Benchmark for TiCl3 (C2/c)

Volume
- calculated, r2SCAN+U+rVV10: 24.1 Å³/atom
- calculated, rVV10: 22.88 Å³/atom
- calculated, r2SCAN+D3(BJ): 22.7 Å³/atom
- lab: 23.45 Å³/atom (diffraction)